Computed values

* magnesium chromite in Fd-3m, No. 227: r²SCAN bulk modulus 188 GPa [lab value: bulk modulus = 198.2 GPa (powder, synchrotron XRD in diamond-anvil cell to 10 GPa)]
* SrCa2N2 in P-3m1, No. 164: r2SCAN+rVV10 bulk modulus 72 GPa
* Fe5B3 in I4/mcm, No. 140: r²SCAN bulk modulus 226 GPa
* Li2InAlSe4 in I-4: r²SCAN bulk modulus 37 GPa
* Rb2AgNbSe4 in Fddd, No. 70: HSE computed band gap 2.60 eV
* TiVN in P4/nmm, No. 129: r2SCAN, harmonic lowest optical phonon at Γ (negative if imaginary) by r2SCAN 196 cm⁻¹, highest phonon at Γ without the LO shift by r2SCAN 633 cm⁻¹, lowest phonon among the waves that double the cell (negative if imaginary) by r2SCAN 112 cm⁻¹, most imaginary phonon (negative, or 0 if there is none) by r2SCAN 0 cm⁻¹, top of the phonon spectrum by r2SCAN 647 cm⁻¹, mean phonon frequency by r2SCAN 361 cm⁻¹
* Cs3AuPb4 in Pmmn, No. 59: HSE computed band gap 0.87 eV
* strontium magnesium fluoride in Cmc2_1, No. 36: an optimally tuned hybrid (PBE-based, with a spin-orbit correction) computed excess of the least direct gap over the band gap, by the optimally tuned hybrid 0.01 eV
* V3Co20B6 in Fm-3m: r2SCAN+DMFT at 600 K with a fixed double counting, paramagnetic paramagnet's gap by DMFT 0.0 eV, largest instantaneous local moment along one axis by DMFT 1.83 μB, paramagnet's largest lasting local moment along one axis by DMFT 0.40 μB
* RuTaO4 in Cmmm, No. 65: r²SCAN density 8.47 g/cm³, energy above competing phases 114 meV/atom, cohesive energy 6.41 eV/atom, states at Fermi level 0.28 per eV per atom
* MnNi9Ga2 in P4/mmm, No. 123: r²SCAN density 9.00 g/cm³, energy above competing phases 6 meV/atom, cohesive energy 4.48 eV/atom, states at Fermi level 0.57 per eV per atom
* Ti2MoTl in P4/mmm, No. 123: LDA bulk modulus 149 GPa
* YTe2 in P4/nmm, No. 129: r2SCAN+rVV10 computed band gap 0.00 eV
* Fe4AlSn in F-43m, No. 216: r²SCAN formation energy 0.06 eV/atom
* SrBi2O6 in P-31m, No. 162: AFQMC on cohesion (with the RPA's size correction) cohesive energy by AFQMC 4.04 eV per atom, share of the cohesive energy that comes from correlation 61.1 %
* lithium iron(III) oxide in Pna2_1, No. 33: the RPA on the spins' coupling (on r2SCAN+U's orbitals) lead of parallel spins by the RPA -263 meV per magnetic atom, coupling across one anion by the RPA -65.8 meV